Calculated properties

crystal, space group, system, theory, remark, result, measured
monoclinic NiCu₂Sn₄, "C2/m, No. 12", +2% axial strain in the [001] direction, r2SCAN, -, "density of states within about 0.2 eV of the Fermi level 0.342 states/eV per atom; energy relative to the unstrained cell 2.410 meV/atom; uniaxial stress, positive in tension 1.934 GPa", -
tetragonal MnNi₂Ga, "P4/mmm, No. 123", -, r²SCAN+rVV10, doubtful: it includes the strain energy of another functional's geometry, energy of formation -0.39 eV per atom, "MnNi2Ga (Fm-3m): formation enthalpy = -119.2 kJ/mol (298 K, direct reaction calorimetry)"
NbIrSn, F-43m, -, AK13, -, mean electron mass 0.24 electron masses, -
rhombohedral Ga₂SeS, "R3m, No. 160", -0.5% axial strain in the [11̄00] direction, rVV10, -, lowest optical phonon at the zone centre (negative if imaginary) 20.80 cm⁻¹, -
tetragonal K₂H₂S, "I4/mmm, No. 139", -, LDA, -, calculated smallest direct gap 3.674 eV, -
Ba3Ca2SnS6, C2, -, r2SCAN, -, lowest optical phonon at the zone centre (negative if imaginary) 46.36 cm⁻¹; mean electronic relative permittivity 5.235; long-wavelength refractive index (mean over directions) 2.288, -
trigonal BaSrAg₂P₂, "P3̄m1, No. 164", "under biaxial strain of -3.6% in the (0001) plane, other dimensions fixed", M05-2X, -, calculated smallest direct gap 3.012 eV, -
Mg2PdH4, I4/mmm, -, TASK, -, density of states within about 0.2 eV of the Fermi level 0.093 states/eV per atom, -